DFT (PBEsol) gives PtAuAg₂ (space group R3̄m) ((1,1) superlattice) an energy of formation of -0.04 eV/atom.
DFT (PBEsol) gives SrAg2Pd (space group Cmcm) an energy of formation of -0.29 eV/atom.
DFT (r2SCAN) gives Pt₂Cu₃Ag₃ (space group R3̄m) ((1,1) superlattice) an energy of formation of 0.01 eV/atom.
hybrid DFT (HSE06) gives L12 TiPd3 (space group Pm-3m) (remark: doubtful: it includes the strain energy of another functional's geometry) an energy of formation of -0.77 eV/atom. Experimentally, TiPd3 (P63/mmc) has a formation enthalpy of -260 kJ/mol, or -0.6737 eV/atom (powder, direct synthesis calorimetry).
LAK gives Ag₃Sn (space group Imm2) (remark: doubtful: it includes the strain energy of another functional's geometry) an energy of formation of 0.16 eV/atom. Experimentally, Ag3Sn (Pmmn) has a formation enthalpy of -18.8 kJ/mol (extrapolated from measurements at 327 to 427 K, at 298 K, by electromotive force measurements).
DFT (LDA) gives AgCu3Au3In (space group P-6m2) (1 + 1 superlattice) (remark: doubtful: it includes the strain energy of another functional's geometry) an energy of formation of 0.01 eV/atom.
MACE-MPA-0 (machine-learned potential) predicts that BaSrCaMg (space group P4mm) (1 + 1 superlattice) has an energy of formation of -0.01 eV/atom.
PBEsol+D3(BJ) gives Rb₄CuAgP₂ (space group C2/m) ((1,1) superlattice) (remark: doubtful: it includes the strain energy of another functional's geometry) an energy of formation of -0.28 eV/atom.
DFT (LDA) predicts that Y6HfTiO2 (space group P4/mmm) (1 + 1 superlattice) (remark: doubtful: it includes the strain energy of another functional's geometry) has an energy of formation of -1.22 eV/atom.
optPBE-vdW predicts that Cu₄TiGeS₆ (space group Cm) (remark: doubtful: it includes the strain energy of another functional's geometry) has an energy of formation of -0.64 eV/atom.
hybrid DFT (HSE06) predicts that CdAlPd2 (space group Fm-3m) has an energy of formation of -0.75 eV/atom.
DFT (PBEsol) gives AuAg₂S₂ (space group I4/mmm) an energy of formation of -0.02 eV/atom.
DFT (PBEsol) gives Hf₂InN (space group R3̄m) an energy of formation of -1.15 eV/atom.
DFT (r2SCAN) gives TiIr₅ (space group Cmmm) an energy of formation of -0.50 eV/atom.
PET-MAD-S 1.6 (machine-learned potential) gives InSeS (space group C2/m) an energy of formation of -0.61 eV/atom.
SCAN+rVV10 predicts that chalcopyrite ZnSnAs₂ (space group I4̄2d) (remark: doubtful: it includes the strain energy of another functional's geometry) has an energy of formation of -0.18 eV/atom. In experiments on it, the formation enthalpy is -58.6 kJ/mol.
SG4 predicts that AgCuCdSnSe₄ (space group I4̄) (remark: doubtful: it includes the strain energy of another functional's geometry) has an energy of formation of -0.28 eV/atom.
hybrid DFT (HSE06) gives La₂NiPtGe₄ (space group C2/m) ((2,2) superlattice) an energy of formation of -0.95 eV/atom.
DFT (PBEsol) gives TaTiMn4B2 (space group C2/m) (2 + 2 superlattice) an energy of formation of -0.54 eV/atom.
rSCAN gives ordered RuSi₀.₅Ge₀.₅ (space group P3̄m1) ((3,3) superlattice) (remark: doubtful: it includes the strain energy of another functional's geometry) an energy of formation of -0.41 eV/atom.
RPA@r2SCAN predicts that orthorhombic perovskite RbNbO₃ has an energy of formation of -2.64 eV/atom.
r2SCAN+rVV10 predicts that ZrMnCoSn (space group F4̄3m) (remark: doubtful: the cells may be in different spin or electronic states, so their differences needn't come from the stated change) has an energy of formation of -0.14 eV/atom.
DFT (r2SCAN) gives KAu2As (space group I-42d) an energy of formation of -0.34 eV/atom.
MACE-MPA-0 (machine-learned potential) predicts that CoPdSi₂ (space group Pmn2₁) ((2,2) superlattice) has an energy of formation of -0.52 eV/atom.